DFT results

Within rev-vdW-DF2, arsenic(III) telluride (C2/m) (remark: doubtful: it relaxed to a cell whose proportions differ from the given one's by over 8%) is found to have a cell volume per atom of 28.7 Å^3/atom.
Within SevenNet-l3i5 (machine-learned potential), Mg₂Y₃Sn (P3̄m1) is found to have a cell volume per atom of 26.8 Å^3/atom.
C₁₂H₁₀Cl₂ZnN₂O₄ (P1̄) was studied in r²SCAN+D3(BJ), where its cell volume per atom equals 10.3 Å^3/atom.
ordered BBr₁.₅I₁.₅ (P6̄) (at 3 GPa) was studied in LDA, where its cell volume per atom equals 26.9 Å^3/atom.
UV₂ (Fd3̄m) (+4.5% uniaxial strain along [001]) was studied in MACE-MPA-0 (machine-learned potential), where its cell volume per atom equals 16.4 Å^3/atom.
Within N12, AgCu2S2O10 (C2/m) (at 5 GPa) (remark: doubtful: a label or description may not fit the structure that was computed) is found to have a cell volume per atom of 11.0 Å^3/atom.
Sr₂NiTaO₆ (Fm3̄m) (no spin) was studied in MS-PBEl, where its cell volume per atom equals 12.3 Å^3/atom.
Within r²SCAN+D3(BJ), C₆F₈O₄ (P1̄) (+3% uniaxial strain along [100]) is found to have a cell volume per atom of 12.1 Å^3/atom.
Pb₂Sc₂S₃Po₂ (P3̄m1) was studied in rVV10, where its cell volume per atom equals 27.6 Å^3/atom.
Ga₅N₂PSb₂ (R3m) was studied in r²SCAN, where its cell volume per atom equals 19.6 Å^3/atom.
AlNb4Mo5 (P4/mmm) was studied in PET-OMAD-S (machine-learned potential), where its cell volume per atom equals 16.1 Å^3/atom.
Pt₄Cu₃ (R3) (-1% uniaxial strain along [1-100]) was studied in MEAM (force field), where its cell volume per atom equals 13.8 Å^3/atom.
Measurements on unstrained Ga2Se3 (Cc) find a volume of 24.56 Å³/atom (diffraction). monoclinic digallium triselenide (+1% uniaxial strain along [001]) was studied in r²SCAN, where its cell volume per atom equals 25.3 Å^3/atom.
Within MACE-MPA-0 (machine-learned potential), HfZr7N8O4 (Imm2) is found to have a cell volume per atom of 18.1 Å^3/atom.
Measurements on CaPtO3 (Cmcm) find a volume of 11.40 Å³/atom (diffraction). CaPtO3 (P63mc) was studied in GGA-PBEsol, where its cell volume per atom equals 14.1 Å^3/atom.
Within GGA-PBEsol, PbSi₄C₄Sn (Cm) is found to have a cell volume per atom of 13.6 Å^3/atom.
BaScPd2Sb2 (P-3m1) was studied in GGA-PBEsol, where its cell volume per atom equals 23.8 Å^3/atom.
Within r²SCAN, CoPd₄Ni₂Ag (P4mm) is found to have a cell volume per atom of 13.7 Å^3/atom.
As measured, PbO (P4/nmm) has a volume of 19.84 Å³/atom (diffraction). α-PbO (P4/nmm) was studied in rev-vdW-DF2, where its cell volume per atom equals 20.5 Å^3/atom.
As measured, La4Ti3O12 (R-3) at ambient pressure has a volume of 12.33 Å³/atom (diffraction). Within HSE06, La₄Ti₃O₁₂ (R3̄) (at 6 GPa) is found to have a cell volume per atom of 11.8 Å^3/atom.
Within r²SCAN+D3(BJ), Cd₂SO₄ (P2/c) is found to have a cell volume per atom of 16.1 Å^3/atom.
Within r²SCAN+D3(BJ), HfZr₃S₄Se₄ (P3m1) is found to have a cell volume per atom of 24.0 Å^3/atom.
Within r²SCAN, Fe₅Ge (Cmmm) is found to have a cell volume per atom of 12.1 Å^3/atom.
Na6CdSn2 (C2/m) (at 4 GPa) was studied in GGA-PBEsol, where its cell volume per atom equals 24.1 Å^3/atom.